First-principles data

At the r2SCAN level, rock-salt caesium bromide shows an incompressibility of 12 GPa. As measured, CsBr (Pm-3m) has a bulk modulus of 15.8 GPa (295 K, average of room-temperature measurements in Landolt-Börnstein).
According to MACE-MPA-0 (machine-learned potential), BaSrAg2Ga6 (space group Amm2, no. 38) has a formation energy from the elements of -0.39 eV atom⁻¹.
At the PBEsol level, Pb4GeSn3 (space group Amm2) (-2.4% biaxial strain in the (010) plane, other dimensions held) (remark: without LO-TO splitting) shows a highest-frequency Γ mode without LO–TO splitting of 201 cm-1.
At the PET-OMat-S (machine-learned potential) level, K3InBr4 (space group I4/mmm, no. 139) (ε_biax = +3.6% in the (001) plane) shows a mean atomic volume of 39.9 Å^3/atom.
At the r²SCAN+D3(BJ) level, ScGeTe3 (space group P-31m, no. 162) (with the lattice vectors of ScSiTe3) shows an average distance from each atom to its closest neighbor of 2.609 angstrom and an average Ge-site bond length (4 nearest neighbors) of 2.524 angstrom.
According to PBEsol, cubic boron nitride (uniaxial strain ∥ [001]: +1.2%) has a ΔE vs. the undeformed cell of 1.698 meV/atom and a uniaxial stress (tension positive) of 8.731 GPa.
At the PBEsol level, Ba2TcH7 (space group Cm, no. 8) shows a computed energy band gap of 1.44 eV.
According to r2SCAN, Ta2Si (space group P63/mmc) has a mean atomic volume of 16.1 Å^3/atom.